DFT results

zinc-blende CuBr by revPBE → isotropic shear modulus 12.0 GPa, isotropic Young's modulus 32.4 GPa, isotropic Poisson's ratio 0.350, elastic constant C11 44.9 GPa, elastic constant C12 31.5 GPa, elastic constant C13 31.5 GPa; vs measured: C11 = 43.5 GPa, C12 = 34.9 GPa
hcp Tm [P63/mmc] by vdW-DF3-opt2 → isotropic shear modulus 32.0 GPa, isotropic Young's modulus 78.8 GPa, isotropic Poisson's ratio 0.231, elastic constant C11 91.3 GPa, elastic constant C12 27.9 GPa, elastic constant C13 25.8 GPa; vs measured: shear modulus = 30.4 GPa, Young's modulus = 73.9 GPa (hcp), Poisson's ratio = 0.213 (hcp, 300 K), C11 = 92.5 GPa (ultrasonic velocities at room temperature), C12 = 33.5 GPa (ultrasonic velocities at room temperature)
BaTiSi3O9 [P-6c2] by DFT-PBEsol → isotropic shear modulus 57.8 GPa, isotropic Young's modulus 149 GPa, isotropic Poisson's ratio 0.286, elastic constant C11 185 GPa, elastic constant C12 67.0 GPa, elastic constant C13 81.8 GPa
skutterudite CeFe4P12 by DFT (LDA) → isotropic shear modulus 148 GPa, isotropic Young's modulus 352 GPa, isotropic Poisson's ratio 0.184, elastic constant C11 402 GPa, elastic constant C12 77.6 GPa, elastic constant C13 77.6 GPa
TbPO4 [I41/amd] by RPBE → isotropic shear modulus 54.1 GPa, isotropic Young's modulus 141 GPa, isotropic Poisson's ratio 0.299, elastic constant C11 203 GPa, elastic constant C12 22.7 GPa, elastic constant C13 83.6 GPa
C54-TiSi2 by DFT-PBEsol → isotropic shear modulus 120 GPa, isotropic Young's modulus 286 GPa, isotropic Poisson's ratio 0.190, elastic constant C11 336 GPa, elastic constant C12 31.6 GPa, elastic constant C13 88.5 GPa; vs measured: shear modulus = 115 GPa, Young's modulus = 260 GPa, Poisson's ratio = 0.24
half-Heusler TiNiSn by DFT-PBEsol → isotropic shear modulus 74.5 GPa, isotropic Young's modulus 190 GPa, isotropic Poisson's ratio 0.273, elastic constant C11 246 GPa, elastic constant C12 85.6 GPa, elastic constant C13 85.6 GPa; vs measured: shear modulus = 67.5 GPa (half-Heusler, isotropic polycrystal, printed as c44, RUS), Young's modulus = 171.6 GPa (half-Heusler, polycrystal, RUS), Poisson's ratio = 0.271 (half-Heusler, polycrystal, RUS)
orthorhombic PbHfO3 [Pbam] by LAK → isotropic shear modulus 80.5 GPa, isotropic Young's modulus 201 GPa, isotropic Poisson's ratio 0.250, elastic constant C11 205 GPa, elastic constant C12 82.3 GPa, elastic constant C13 66.6 GPa
EuMnO3 [Pnma] by r²SCAN+U → isotropic shear modulus 77.8 GPa, isotropic Young's modulus 204 GPa, isotropic Poisson's ratio 0.308, elastic constant C11 238 GPa, elastic constant C12 131 GPa, elastic constant C13 119 GPa
rhombohedral LaAlO3 [R-3c] by PBE+D3 → isotropic shear modulus 94.2 GPa, isotropic Young's modulus 242 GPa, isotropic Poisson's ratio 0.286, elastic constant C11 322 GPa, elastic constant C12 141 GPa, elastic constant C13 98.7 GPa; vs measured: C11 = 337 GPa (Brillouin scattering and ultrasound), C12 = 151 GPa (Brillouin scattering and ultrasound), C13 = 93 GPa (Brillouin scattering and ultrasound)
Be4Si2O7(OH)2 [Cmc21] by AM05 → isotropic shear modulus 72.4 GPa, isotropic Young's modulus 159 GPa, isotropic Poisson's ratio 0.0987, elastic constant C11 214 GPa, elastic constant C12 6.1 GPa, elastic constant C13 21.9 GPa
Ta2AlC MAX phase [P63/mmc] by revPBE+D3 → isotropic shear modulus 137 GPa, isotropic Young's modulus 339 GPa, isotropic Poisson's ratio 0.236, elastic constant C11 371 GPa, elastic constant C12 132 GPa, elastic constant C13 140 GPa; vs measured: shear modulus = 121 GPa (polycrystal, experiment), Young's modulus = 292 GPa (polycrystal, experiment), Poisson's ratio = 0.2 (211 MAX phase)
rock-salt YbSe [Fm-3m] by SCAN → isotropic shear modulus 44.7 GPa, isotropic Young's modulus 107 GPa, isotropic Poisson's ratio 0.197, elastic constant C11 155 GPa, elastic constant C12 10.9 GPa, elastic constant C13 10.9 GPa
γ-CuI by r²SCAN+D4 → isotropic shear modulus 15.8 GPa, isotropic Young's modulus 42.5 GPa, isotropic Poisson's ratio 0.346, elastic constant C11 58.2 GPa, elastic constant C12 40.1 GPa, elastic constant C13 40.1 GPa; vs measured: C11 = 45.1 GPa (sphalerite), C12 = 30.7 GPa (sphalerite)
KTaO3 [Pm-3m] by AM05 → isotropic shear modulus 128 GPa, isotropic Young's modulus 317 GPa, isotropic Poisson's ratio 0.236, elastic constant C11 447 GPa, elastic constant C12 76.5 GPa, elastic constant C13 76.5 GPa; vs measured: shear modulus = 124 GPa, Young's modulus = 316 GPa, Poisson's ratio = 0.27, C11 = 431 GPa (cubic, single crystal, 298 K), C12 = 103 GPa (cubic, single crystal, 298 K)
B2 RuAl [Pm-3m] by r²SCANh → isotropic shear modulus 119 GPa, isotropic Young's modulus 304 GPa, isotropic Poisson's ratio 0.280, elastic constant C11 360 GPa, elastic constant C12 165 GPa, elastic constant C13 165 GPa; vs measured: shear modulus = 106 GPa (polycrystal, experimental column of Table 8), Young's modulus = 271 GPa (polycrystal, experimental column of Table 8), Poisson's ratio = 0.28 (polycrystal, experimental column of Table 8)